Calculated properties

- FeSn<sub>4</sub> (P4/mcc, #124): WC formation enthalpy 0.1 eV/atom
- C<sub>3</sub>H<sub>12</sub>GaN (R3m, #160): MVS (remark: doubtful) reciprocal of the direction-averaged inverse hole effective mass 1.817 m₀
- CdAgF₃ (#221): DFT (r2SCAN) mass density 5.634 g/cm³, avg. NN distance r<sub>NN</sub> 2.350 Å, unit-cell parameter a 4.340 Å, average of the 6 shortest interatomic distances from the Cd site 2.170 Å
- BaCa<sub>2</sub>Pb (Cmcm, #63): DFT-PBEsol bulk modulus B 22 GPa
- ZnTa2O6 (P42/mnm), +1% biaxial strain in the (100) plane: DFT (r2SCAN) atomic volume 12 Å³/atom [experiment: unstrained ZnTa2O6 (Pbcn): volume 11.32 Å³/atom (diffraction)]
- C<sub>7</sub>H<sub>6</sub>N<sub>2</sub> (P2<sub>1</sub>, #4), 1 GPa: HSE06+BSE binding energy of the first direct exciton 1.207 eV, first bright exciton energy E<sub>X</sub> 3.237 eV, refractive index at 589 nm including excitonic effects 1.991
- Mo<sub>2</sub>CrMn (Fm-3m, #225): SOGGA11 electronic density of states near the Fermi level (within about 0.2 eV) 1.099 states/eV per atom, mean magnitude of the group velocity on the Fermi surface 3.012 10⁵ m/s, E<sub>Hill</sub> 232.5 GPa, C<sub>11</sub> 374.4 GPa, C<sub>12</sub> 164.4 GPa, C<sub>44</sub> 76.87 GPa
- Ca<sub>2</sub>CrO<sub>4</sub> (I4/mmm, #139), AFM, alternating (001) planes: DFT-PBEsol computed electronic band gap 0.0 eV
- inverse Heusler Fe<sub>2</sub>CoGe, -2% (110) biaxial strain: MS-B86bl magnetic moment 1.3 Bohr magnetons per atom [experiment: unstrained Fe2CoGe (F-43m): saturation moment per atom 1.35 μB (polycrystal, 5 K, SQUID magnetometry at 5 T)]
- Tl<sub>2</sub>FeF<sub>5</sub> (P4/mmm, #123): hybrid DFT (HSE06) mass density 5.815 g/cm³, avg. NN distance r<sub>NN</sub> 2.198 Å, unit-cell parameter a 6.354 Å, c lattice constant 3.959 Å, average of the 10 shortest interatomic distances from the Tl site 3.045 Å
- RuPt<sub>2</sub>Ni<sub>2</sub>Al<sub>5</sub> (P4mm, #99): DFT (r2SCAN) electronic density of states near the Fermi level (within about 0.2 eV) 0.357 states/eV per atom
- GaAlAsSb (Pmc2<sub>1</sub>, #26): PET-OMat-S (machine-learned potential) Debye temperature from elastic constants 292.9 K
- C<sub>18</sub>H<sub>10</sub>Cl<sub>2</sub>O<sub>2</sub>S<sub>2</sub> (P-1, #2), 1 GPa: rVV10 (remark: doubtful) m<sub>e</sub>* 4.70 m₀
- SbAlAs<sub>2</sub> (P3m1, #156): MACE-MPA-0 (machine-learned potential) (remark: doubtful: the cell is unstable against strain in DFT) bulk modulus B 33 GPa
- Ce<sub>2</sub>HfO<sub>6</sub> (P-3m1, #164), -1% strain applied along the [0001] axis: DFT (r2SCAN) reciprocal of the direction-averaged inverse hole effective mass 1.838 m₀, E<sub>strain</sub> 0.790 meV atom⁻¹, uniaxial stress (+ tensile, − compressive) -1.848 GPa
- CoPd<sub>5</sub>C<sub>2</sub> (C2, #5): DFT-PBEsol atomic volume 12 Å³/atom
- PtNi<sub>7</sub> (P-6m2, #187), +0.5% strain applied along the [11-20] axis: hybrid DFT (HSE06) (remark: doubtful: the cell isn't fully relaxed) electronic density of states near the Fermi level (within about 0.2 eV) 0.276 states/eV per atom, spin polarization around the Fermi energy -25.15 %, maximum local spin moment 1.099 Bohr magnetons, E<sub>strain</sub> -24.55 meV atom⁻¹, uniaxial stress (+ tensile, − compressive) 0.847 GPa
- Y3Fe2Au (P4/mmm): HSEsol computed electronic band gap 0.0 eV
- NiGaF<sub>5</sub> (Immm, #71), lattice fixed to that of ZnGaF<sub>5</sub>: DFT-PBEsol maximum local spin moment 1.724 Bohr magnetons
- MnN<sub>2</sub>Se<sub>2</sub> (P-3m1, #164): PBEsol+SOC electronic density of states near the Fermi level (within about 0.2 eV) 0.223 states/eV per atom, maximum local spin moment 2.961 Bohr magnetons, largest orbital moment magnitude on any atom 0.032 Bohr magnetons
- Sn2TeSe6 (P-31m): rev-vdW-DF2 bulk modulus B 29 GPa
- L21 MgNi<sub>2</sub>Sb: PET-OMat-S (machine-learned potential) polycrystalline longitudinal elastic wave velocity v<sub>l</sub> 4.628 km/s, isotropic aggregate V<sub>S</sub> 2.194 km/s, Debye temperature from elastic constants 300.0 K
- CsCaBi (P4/nmm, #129), 3 GPa: DFT (r2SCAN) atomic volume 40 Å³/atom
- Ga<sub>4</sub>AlN<sub>3</sub>As<sub>2</sub> (Cm, #8), lattice fixed to that of In<sub>4</sub>AlN<sub>3</sub>As<sub>2</sub>: r2SCAN+SOC (remark: doubtful: a control may not isolate what it is meant to, or may not be quite as described) electronic density of states near the Fermi level (within about 0.2 eV) 0.077 states/eV per atom